Calculated properties

K4Pt2Te3Se (space group Cm), +1.6% biaxial strain parallel to (100), zero out-of-plane strain by r2SCAN -> mean nearest-neighbor separation 2.944 Å, shortest bond length from Pt to its first coordination sphere 2.538 Å, longest Pt bond length in the first coordination shell 2.673 Å
VMnIrRh (space group Pmmm) by r2SCAN (remark: doubtful) -> formation energy per atom -0.5 eV/atom
Sr4RhAg3 (space group R-3m) by vdW-DF-C09 -> electronic density of states near the Fermi level (within about 0.2 eV) 0.530 states/eV per atom
CrPd6Au2 (space group C2/m) by MACE-MPA-0 (machine-learned potential) -> lowest ω_opt(Γ) (< 0 if imaginary) 61.28 cm⁻¹
Hf4NbN4 (space group I4/m), pressurized to 5 GPa by r2SCAN-L -> electronic density of states near the Fermi level (within about 0.2 eV) 0.311 states/eV per atom
YIr2Ge2 (space group P4/nmm) by PET-OMat-S (machine-learned potential) -> bulk modulus B0 159 GPa
Rh7Ag (space group Fm-3m), under biaxial strain of +1.2% in the (001) plane by PET-MAD-S 1.6 (machine-learned potential) -> V/N 14 Å³ per atom
C4H4O2 (space group P2_1), pressurized to 2 GPa by HSE06+D3 -> V/N 9 Å³ per atom [expt.: C4H4O2 (P21) at ambient pressure: volume 10.77 Å³/atom (262 K, diffraction)]
CoAgAl2 (space group Fm-3m), at 2.5 GPa by r2SCAN -> V/N 13 Å³ per atom
CrP2Se6 (space group R3) by PET-OMat-S (machine-learned potential) (remark: doubtful: it includes the strain energy of another functional's geometry) -> formation energy per atom -0.2 eV/atom
Lu3CP (space group Cmcm) by PBEsol -> elastic Debye temperature θD 313.5 K
In7AlAs2Sb6 (space group Pm) by LDA -> calculated band-gap energy 0.0 eV
Sb2SSe2 (space group P-3m1) by TM (remark: doubtful: it includes the strain energy of another functional's geometry) -> formation energy per atom -0.3 eV/atom
orthorhombic tridymite (silicon(IV) oxide) (space group C222_1), +5.4% shear deformation between [001] and [100] by N12 -> effective mass of electrons 0.62 mₑ [expt.: SiO2 (amorphous): electron mass 0.5 m_e (film, tunnelling effective mass, thermally grown thin oxide, Fowler-Nordheim tunnelling)]
YAgAl (space group P63/mmc) by PET-OMat-S (machine-learned potential) -> bulk modulus B0 71 GPa
KScSSe (space group R3m) by HSE06 -> cell parameter a 3.907 Å, length of lattice vector c 22.30 Å, mass per unit volume 3.296 g/cm^3, mean nearest-neighbor separation 2.788 Å
FeGaI6 (space group Cm), pressurized to 0.5 GPa by mTASK -> calculated band-gap energy 1.7 eV
PoSe2 (space group R-3m), uniaxial [1-100] strain of +2% by LDA -> V/N 27 Å³ per atom
Mo3S2Se4 (space group Cm) by GFN1-xTB (tight binding) -> directional harmonic mean hole mass ⟨1/mh*⟩⁻¹ 1.514 mₑ
ordered W1.5Mo1.5Pt (space group P-4m2) by EAM (force field) -> V/N 17 Å³ per atom
LaSmRh4Si4 (space group Cmmm), under biaxial strain of +1% in the (010) plane by HSE06 -> calculated band-gap energy 0.0 eV
HgCl (space group I4/mmm) by r2SCAN+rVV10 -> effective mass of electrons 0.58 mₑ
ZrVCu2Ga4 (space group P4mm), +3% axial strain along [100] at fixed cross-section by HSE06 -> calculated band-gap energy 0.0 eV
CaAg2SnTe4 (space group I-42m) by DD-RSH-CAM -> calculated direct band gap 1.496 eV